Simulation summary

Task: estimate the GFN1-xTB (tight binding) result for InAl2P3 [Imm2].
Answer: Debye temperature derived from elastic moduli 373.1 K

Task: estimate the HSEsol result for AuAg [R-3m].
Answer: theoretical bandgap energy 0.00 eV

Task: estimate the MACE-MPA-0 (machine-learned potential) result for Ge5S7 [C2/m] (remark: without LO-TO splitting).
Answer: ω_max(Γ) 296 1/cm

Q: What does PET-OMat-S (machine-learned potential) give for Ge13C [I-4m2]?
A: The elastic tensor component C44 is 54.35 GPa, the Poisson's ratio (Voigt–Reuss–Hill average) is 0.213, the hardness (Vickers, empirical estimate) is 6.670 GPa, the longitudinal sound velocity vl (polycrystalline) is 4.841 km s⁻¹, the speed of sound (shear waves, polycrystal) is 2.925 km s⁻¹ and the Debye temperature derived from elastic moduli is 343.7 K.

Task: estimate the GGA-PBEsol result for HfMgTi2As2 [I4mm] (remark: without LO-TO splitting).
Answer: ω_max(Γ) 300 1/cm

Q: What does PET-OMat-S (machine-learned potential) give for Nb3PbC [Cmcm] (remark: without LO-TO splitting)?
A: The ω_max(Γ) is 655 1/cm.

In the lab, unstrained NiMoO4 (C2/m) shows an ordered moment of 1.62 μB (for Ni, 1.5 K, neutron powder diffraction).
Task: estimate the optB88-vdW result for alpha-nickel(II) molybdate ((100) biaxial strain, ε = +2.4%).
Answer: largest single-site spin moment (m_max) 1.549 μ_B

Task: estimate the MACE-MPA-0 (machine-learned potential) result for BiNi2GaO6 [R3] ((11-20) biaxial strain, ε = -3.6%).
Answer: strain energy per atom 27.61 meV atom⁻¹ and mean in-plane normal stress in the tension-positive convention -11.34 GPa

Task: estimate the r²SCAN result for Ag2ZnSiO4 [Pc] ((001) biaxial strain, ε = -1.6%).
Answer: electron effective mass m* 0.34 mₑ

Task: estimate the TM result for ScAuGa [P-62m].
Answer: D(E) averaged from about 0.2 eV below to about 0.2 eV above EF 0.265 states/eV per atom

In the lab, BaTiO3 (tetragonal, P4mm) shows a smallest direct gap of 3.13 eV (single crystal, 298 K, from k^2 extrapolation, optical absorption edge).
Q: What does GW (G₀W₀@PBE) give for orthorhombic perovskite barium metatitanate?
A: The theoretical minimum direct energy gap is 4.320 eV.

Task: estimate the r2SCAN+D3(BJ) result for SnWS3Se [C2/m].
Answer: calculated density 6.117 g/cm³, mean nearest-neighbour distance 2.457 Å, a 24.87 Å, b-axis length 3.402 Å, unit cell dimension c 6.320 Å and lattice angle β of the conventional cell 104.1 degrees